## FeW (space group Pm-3m)
SCAN results
mean density of states in a window of roughly ±0.4 eV centred on EF: 0.673 states/eV per atom
spin polarisation near the Fermi level: 37.36 %
highest spin moment of any atom: 2.106 μ_B

## cadmium(II) telluride(1 1 0) slab, film thickness 4.6 Å
revPBE results
VBM depth below vacuum: 5.3 eV
experiment: ionisation energy 5.78 eV ((110) face)

## hexagonal molybdenum mononitride (space group P6₃/mmc, hexagonal), neutral Mo vacancy (V(Mo)) (site 2 of 2), 32-atom supercell, Mo-rich conditions
PET-MAD-S 1.6 (machine-learned potential) results
energy of formation: -0.1 eV

## trigonal SnSi₃Ge₄ (space group P3m1, trigonal), neutral Si vacancy (V(Si)) (site 1 of 6), 48-atom simulation cell
GGA-PBE results
mean radial displacement of the defect's first coordination shell (positive outward): -0.261 Å
maximum host-atom displacement Δr_max: 0.307 Å

## monoclinic W₃Mo₂(1 0 0) slab (space group C2/m, monoclinic), film thickness 3.5 Å
GGA-PBEsol results
electron work function: 4.3 eV

## β-Si3N4 (space group P63/m), neutral Si interstitial, 28-atom cell, Si-rich
GGA-PBE results
energy of formation: 6.3 eV

## orthorhombic MnFe₂Ni₃(1 1 0) slab (space group Pmmm, orthorhombic), film thickness 6.1 Å
MEAM (force field) results
surface energy σ: 1.8 J m⁻²

## trigonal BaAg₂S₂(112̄0) slab (space group P3̄m1, trigonal), film thickness 6.6 Å
GGA-PBE results
VBM depth below vacuum: 4.0 eV

## cubic Ta₃WC₄ (space group Pm3̄m, cubic)
r²SCAN results
incompressibility: 349 GPa

## Li2ZnSi3 (space group Cm), As substituting for Si (next to 6 Li, 1 Si and 3 Zn), 1 in 12
GGA-PBE results
mean density of states in a window of roughly ±0.4 eV centred on EF: 0.203 states/eV per atom

## monoclinic In₃Ga₄AlP₈ (space group Pm, monoclinic), neutral antisite P on the In sublattice (P(In)) (site 2 of 3), 32-atom simulation cell
HSE03 results
calculated width of the largest electronic gap close to EF: 0.869 eV
calculated occupied-unoccupied gap: 0.869 eV

## fcc nickel monohydride(0 0 1) slab, film thickness 9.3 Å
GGA-PBE results
electron work function: 4.8 eV

## orthorhombic PtCuAl₄ (space group Cmme, orthorhombic)
GGA-PBE results
mean density of states in a window of roughly ±0.4 eV centred on EF: 0.381 states/eV per atom

## MgPb (space group C2/m), (100) surface, 21.9 Å film
GGA-PBEsol results
surface energy σ: 0.4 J m⁻²

## monoclinic Sc₂InGaAl₂N₆ (space group C2, monoclinic)
GGA-PBE results
formation energy: -0.9 eV/atom

## monoclinic LaCN₂Cl (space group P2₁/m, monoclinic)
SevenNet-0 (machine-learned potential) results
formation energy: -1.3 eV/atom

## FeNiB2 (space group Pmn21), (010) surface, 15.3 Å film
GGA-PBEsol results
remark: doubtful
surface energy σ: 2.8 J m⁻²

## Bi2Te3-type indium sesquitelluride(112̄0) slab, film thickness 8.6 Å
GGA-PBEsol results
mean density of states in a window of roughly ±0.2 eV centred on EF: 0.198 states/eV per atom

## HgTe (space group P3221), (10-10) surface, 13.7 Å film
WC results
remark: doubtful: it includes the strain energy of another functional's geometry
surface energy σ: 0.3 J m⁻²

## monoclinic Sc₃AlN₄(0 1 0) slab (space group C2/m, monoclinic), film thickness 4.6 Å
GGA-PBEsol results
calculated Eg (direct): 0.360 eV

## Al3PAs2 (space group P3m1), (11-20) surface, 4.0 Å film
HSEsol results
conduction band minimum below the vacuum level: 3.5 eV

## trigonal HfSTe (space group P3m1, trigonal), 2D sheet, 4 layers thick
PBE+D3(BJ) results
average distance from each atom to its closest neighbor: 2.652 Å
z_max − z_min of the atomic positions: 21.96 Å
average interlayer spacing: 6.241 Å

## rhombohedral AgGaSbCl(112̄0) slab (space group R3m, rhombohedral), film thickness 8.7 Å
GGA-PBE results
conduction band minimum below the vacuum level: 3.7 eV

## PtNiCuAl3 (space group I4/mmm), neutral Al-on-Cu antisite, 24-atom cell
GGA-PBEsol results
mean density of states in a window of roughly ±0.4 eV centred on EF: 0.253 states/eV per atom